{"compound": "Ta₂O₅ (tantalum pentoxide)", "space_group": "Cmmm", "system": "(010) face, 19.5 Å thick", "lab value": "bulk Ta2O5 (Amm2): band gap 4.0 eV (powder, diffuse reflectance)", "method": "HSE06@PBE", "calculated direct band gap [eV]": 3.857}
{"compound": "MoSeTe", "space_group": "P3m1", "system": "isolated sheet, 1 monolayer", "method": "rVV10", "calculated direct band gap [eV]": 1.331}
{"compound": "alpha-cristobalite silica", "lab value": "SiO2 (P42/mnm): optical gap 8.75 eV (single crystal, 290 K, optical absorption threshold)", "method": "HSE06@PBE", "calculated direct band gap [eV]": 7.408}
{"compound": "Mg₃STe₂", "space_group": "P3̄m1", "system": "(112̄0) face, 4.0 Å thick", "method": "WC", "calculated direct band gap [eV]": 1.679}
{"compound": "SnGe₄Si", "space_group": "P3m1", "system": "(112̄0) face, H-passivated thin film, t = 4.1 Å", "method": "rev-vdW-DF2", "calculated direct band gap [eV]": 1.971}
{"compound": "W₄S₃O₅", "space_group": "Cm", "system": "isolated sheet, 1 monolayer", "method": "HSEsol", "calculated direct band gap [eV]": 2.557}
{"compound": "Ga₃As₂Sb", "space_group": "Imm2", "method": "PBEsol+D3(BJ)", "remark": "doubtful: the gap is so narrow that the bands may be crossed or inverted", "calculated direct band gap [eV]": 0.109}
{"compound": "Li4NF", "space_group": "I41/a", "system": "(001) surface, 7.4 Å film", "method": "hybrid DFT (HSE06)", "calculated direct band gap [eV]": 1.739}
{"compound": "BeGeAs₂", "space_group": "P3m1", "system": "(112̄0) face, 3.8 Å thick", "method": "DFT (PBE)", "calculated direct band gap [eV]": 1.567}
{"compound": "matlockite-type SrFBr", "space_group": "P4/nmm", "system": "(100) face, 4.2 Å thick", "method": "revPBE", "calculated direct band gap [eV]": 4.945}
{"compound": "ordered SnPtS₃.₅Se₀.₅", "space_group": "Cm", "system": "isolated sheet, 1 monolayer", "method": "DFT (LDA)", "calculated direct band gap [eV]": 1.755}
{"compound": "half-Heusler YAuSn", "method": "LDA (VWN)", "remark": "doubtful: the gap is so narrow that the bands may be crossed or inverted", "calculated direct band gap [eV]": 0.702}
{"compound": "ordered ZnS₀.₂₅Se₀.₅Te₀.₂₅", "space_group": "P3m1", "system": "(112̄0) face, 8.0 Å thick", "method": "HSE06@PBE", "calculated direct band gap [eV]": 2.854}
{"compound": "ordered Mg₀.₅Hg₀.₅I₂", "space_group": "P2₁/m", "system": "isolated sheet, 1 monolayer", "method": "PBEsol+D3(BJ)", "calculated direct band gap [eV]": 2.012}
{"compound": "Sb₂SeTe₂", "space_group": "Pm", "system": "isolated sheet, 2 layers thick", "lab value": "bulk Sb2SeTe2 (alloy, R-3m): band gap 0.24 eV (300 K, infrared transmission)", "method": "DFT (r2SCAN)", "calculated direct band gap [eV]": 0.531}
{"compound": "Bi₃SbTe₆", "space_group": "Pm", "system": "isolated sheet, 2 layers thick", "method": "HSE06@PBE", "calculated direct band gap [eV]": 0.796}
{"compound": "Rb2CaH4", "space_group": "I4/mmm", "system": "(001) surface, 14.6 Å film", "method": "DFT (LDA)", "calculated direct band gap [eV]": 2.763}
{"compound": "chalcopyrite copper gallium diselenide", "space_group": "I4̄2d", "system": "(110) face, 6.0 Å thick", "lab value": "bulk CuGaSe2 (chalcopyrite, I-42d): band gap 1.68 eV", "method": "PBE+U", "calculated direct band gap [eV]": 1.746}
{"compound": "wurtzite zinc sulfide", "system": "(112̄0) face, 5.7 Å thick", "lab value": "bulk ZnS (2H, P63mc): band gap 3.91 eV (2 K, gap at Gamma)", "method": "HSE06@PBE", "calculated direct band gap [eV]": 3.992}
{"compound": "KNaSe", "space_group": "F-43m", "system": "(110) surface, 5.2 Å film", "method": "PBE+D3(BJ)", "calculated direct band gap [eV]": 2.416}
{"compound": "cubic diamond (carbon)", "system": "(111) face, H-passivated thin film, t = 10.3 Å", "lab value": "bulk C (Fd-3m): smallest direct gap 7.3 eV (ultraviolet reflectance with Kramers-Kronig analysis)", "method": "GLLB-SC", "calculated direct band gap [eV]": 6.130}
{"compound": "In₂AlAs₃", "space_group": "P3m1", "system": "(112̄0) face, 8.5 Å thick", "method": "hybrid DFT (HSE06)", "calculated direct band gap [eV]": 1.721}
{"compound": "Be3ZnSTeSe2", "space_group": "Cm", "system": "(010) surface, 11.4 Å film", "method": "HSE06@PBE", "calculated direct band gap [eV]": 2.494}
{"compound": "ordered Mg₀.₄Cd₀.₂Zn₀.₄Te", "space_group": "Imm2", "system": "(010) face, 8.9 Å thick", "method": "DFT (r2SCAN)", "calculated direct band gap [eV]": 2.393}
{"compound": "KBiS₂ (potassium bismuth sulfide)", "space_group": "R3̄m", "lab value": "KBiS2 (alloy, Fm-3m): band gap 1.23 eV (diffuse reflectance)", "method": "HSE06@PBE", "calculated direct band gap [eV]": 2.452}
{"compound": "LiCuBr₂", "space_group": "P4̄m2", "system": "isolated sheet, 4 layers thick", "method": "hybrid DFT (HSE06)", "calculated direct band gap [eV]": 3.667}
{"compound": "Cs2O", "space_group": "R-3m", "lab value": "smallest direct gap 2.2 eV (powder, 4.2 K, optical absorption)", "method": "DFT (PBEsol)", "calculated direct band gap [eV]": 1.000}
{"compound": "PbSnS₂", "space_group": "Amm2", "method": "rVV10", "remark": "doubtful", "calculated direct band gap [eV]": 1.044}
{"compound": "beta-NaFeO2-type zinc germanium nitride", "system": "(100) face, 11.0 Å thick", "lab value": "bulk ZnGeN2 (Pna21): band gap 3.2 eV", "method": "HSE06@PBE", "calculated direct band gap [eV]": 2.242}
{"compound": "ordered In₀.₅Al₀.₅Sb", "space_group": "P3m1", "system": "(112̄0) face, 6.7 Å thick", "method": "HSE06@PBE", "calculated direct band gap [eV]": 1.523}
{"compound": "ilmenite-type zinc metastannate", "lab value": "band gap 3.7 eV (powder, optical absorption)", "method": "DFT (PBE)", "calculated direct band gap [eV]": 1.427}
{"compound": "diamond-cubic germanium", "system": "(001) face, H-passivated thin film, t = 7.1 Å", "method": "PBE0@PBE", "calculated direct band gap [eV]": 3.059}